Calculated properties

## tetragonal Fe2Co3Pd3 in No. 99
PET-OMat-S (machine-learned potential) results
remark: without LO-TO splitting
top optical phonon: 242 cm-1

## tetragonal SnIn2Se4 in No. 119
DFT-PBEsol results
volume: 26 Å³/atom

## tetragonal KAg2SbTe4 in No. 121
DFT-PBEsol results
lattice constant a: 7.315 Å
lattice constant c: 10.50 Å
density: 5.243 g/cm³
mean distance to the nearest neighbour: 2.843 Å

## Ni3Ag2CuSn2 in Pm
MACE-MPA-0 (machine-learned potential) results
shear modulus (Hill average): 31.11 GPa
Young's modulus (Hill average): 85.18 GPa
Poisson's ratio (Hill average): 0.369
longitudinal speed of sound in a polycrystal: 3.975 km/s
transverse speed of sound in a polycrystal: 1.811 km/s
elastic Debye temperature: 245.6 K

## InGaN2 in R3m, +0.5% uniaxial strain along [0001]
PET-OMat-S (machine-learned potential) results
energy relative to the unstrained cell: 0.263 meV/atom
uniaxial stress, positive in tension: 1.264 GPa

## cubic YZn2 in No. 227, cell parameters taken from HfZn2
MACE-MPA-0 (machine-learned potential) results
longitudinal speed of sound in a polycrystal: 5.708 km/s
transverse speed of sound in a polycrystal: 2.858 km/s
elastic Debye temperature: 375.5 K

## Ru5Ni3 in Pmm2, -1.2% biaxial strain in the (001) plane
DFT-PBEsol results
longest distance from Ni to its first shell of neighbours: 2.663 Å
strain normal to the (001) plane: 1.064 %

## monoclinic Si3C2 in No. 8, +0.8% [010] uniaxial strain
DFT-PBE results
density of states within about 0.2 eV of the Fermi level: 0.151 states/eV per atom
energy relative to the unstrained cell: 0.476 meV/atom
uniaxial stress, positive in tension: 1.967 GPa

## PtSSe, isolated sheet
DFT-r2SCAN results
remark: doubtful
electron affinity: 4.9 eV

## CdI2, isolated sheet
HSE06@PBE results
computed smallest direct gap: 3.610 eV

## tetragonal CsPbBr2Cl in No. 123
WC results
mean electron mass: 0.20 m_e

## monoclinic Mg4CdZnO6 in No. 10, at p = 8 GPa
DFT-PBEsol results
volume: 10 Å³/atom

## Mn2NiNb2O8 in C2/c
PBE+U results
lattice constant a: 19.20 Å
lattice constant b: 6.112 Å
lattice constant c: 5.277 Å
β of the conventional cell: 90.30 °

## MnFeRh2 in P4/mmm
PW91 results
volume: 14 Å³/atom

## fluorite CaF2
DFT-PBE results
mean electronic relative permittivity: 2.284
long-wavelength refractive index (mean over directions): 1.511
birefringence (extraordinary less ordinary index): 0.000
experiment: electronic permittivity = 2.05 (fluorite, 300 K, FT-IR reflectivity and transmittance with Lorentz fit), refractive index = 1.434 (average index); CaF2 (Fm-3m): size of the birefringence = 0.0025 (evaporated film, from columnar microstructure, optic axis normal to film)

## trigonal Hg2PCl in No. 156, cell parameters taken from Cd2PCl
DFT-PBEsol results
lowest optical phonon at the zone centre (negative if imaginary): 16.27 cm⁻¹

## ZrSSe, isolated sheet, -1.5% equibiaxial in-plane strain
optB88-vdW results
computed smallest direct gap: 1.189 eV

## MgMn2Se4 in Fd-3m, spins alternating (001) planes
DFT (LDA) results
volume: 20 Å³/atom

## Pb4S3Se in R-3m, -1.5% biaxial strain in the (0001) plane
DFT-PBEsol results
volume: 26 Å³/atom

## orthorhombic ordered Mo0.75W0.25S2 in No. 25
vdW-DF-C09 results
remark: doubtful
mean electron mass: 0.70 m_e

## monoclinic ordered Hf0.25Zr0.5Ti0.25Se2 in No. 10, +0.5% (100) biaxial strain
r2SCAN+D3(BJ) results
lattice constant a: 6.121 Å
lattice constant b: 3.740 Å
lattice constant c: 12.94 Å
density: 5.831 g/cm³
mean distance to the nearest neighbour: 2.629 Å
shortest distance from Zr to its first shell of neighbours: 2.665 Å

## GeSb2S2Te2, isolated sheet, +0.8% equibiaxial in-plane strain
rVV10 results
computed smallest direct gap: 0.884 eV

## tetragonal PtS in No. 131
DFT-PBE results
shear modulus (Hill average): 34.39 GPa
Young's modulus (Hill average): 94.86 GPa
elastic constant C11: 192.2 GPa
elastic constant C12: 53.06 GPa
elastic constant C13: 116.4 GPa

## orthorhombic TaNb2N3 in No. 71
DFT-PBEsol results
energy of formation: -1.4 eV/atom